| compound | symmetry | functional | volume [Å³ per atom] | lab value |
|---|---|---|---|---|
| SbSiTe3 | R-3 | r2SCAN meta-GGA | 34.2 | - |
| ErAgTe2 | P3m1 | r2SCAN+rVV10 | 30.8 | - |
| beta-MnS | F-43m | r2SCAN+rVV10 | 21.0 | volume 21.95 Å³/atom (diffraction) |
| CaV2O6 | Pbcn | r2SCAN meta-GGA | 11.3 | - |
| HgO | P3221 | HSE06+D3 | 16.3 | HgO (Imm2): volume 16.13 Å³/atom (diffraction) |
| Li2EuSiS4 | I-42m | r2SCAN meta-GGA | 20.0 | - |
| Ba2Rh3 | P-3m1 | GGA-PBEsol | 30.9 | - |
| ScInS3 | Cmc21 | HSE06+D3 | 21.4 | - |
| HfZr2N4 | Pnma | r2SCAN+rVV10 | 12.2 | - |
| KZnP | P63/mmc | r2SCAN meta-GGA | 24.1 | volume 24.48 Å³/atom (diffraction) |
| Pd2Ge | Pnma | r2SCAN meta-GGA | 15.1 | - |
| AgCd2AlSe4 | Pmn21 | r2SCAN meta-GGA | 26.7 | - |